Simulation summary

When FRb3Te (Pm-3m) is calculated with DD-r2SCANH+SOC, the computed VBM–CBM gap is 3.94 eV. We ran HSE on Ti2H (C2/m) and found that its computed VBM–CBM gap is 0.00 eV. We ran HSE on Sr2CoRuFe2Si4 (C222) and found that its computed VBM–CBM gap is 0.00 eV. When ordered Ag2AuTa0.5Nb0.5Se4 (P-4m2) is calculated with DD-RSH-CAM, the computed VBM–CBM gap is 2.53 eV. We ran HSE on Sc2O2S (C2/c) and found that its computed VBM–CBM gap is 3.76 eV. We ran HSE on FeIn2Mn (Fm-3m) and found that its computed VBM–CBM gap is 0.00 eV. We ran HSE on HfVGa (P4/nmm) and found that its computed VBM–CBM gap is 0.00 eV. We ran HSE on BaNbO6ScSr (Cm) and found that its computed VBM–CBM gap is 4.40 eV. As measured, unstrained WSe2 (2H, P63/mmc) has a band gap of 1.3 eV (time-resolved ARPES). We ran DD-r2SCANH on 2H-tungsten diselenide (applied [11-20]–[0001] shear of +4.5%) and found that its computed VBM–CBM gap is 1.46 eV. We ran HSE06+D3 on Bi4As2Se3 (P-3m1) (-1% uniaxial strain along [1-100]) and found that its computed VBM–CBM gap is 0.80 eV. When BaO3Pd (P63mc) is calculated with evGW0@r2SCAN, the computed VBM–CBM gap is 3.64 eV. As measured, AlAs (F-43m) has a band gap of 2.16 eV (298 K). We ran DD-r2SCANH on zinc blende aluminum arsenide (F-43m) and found that its computed VBM–CBM gap is 2.29 eV.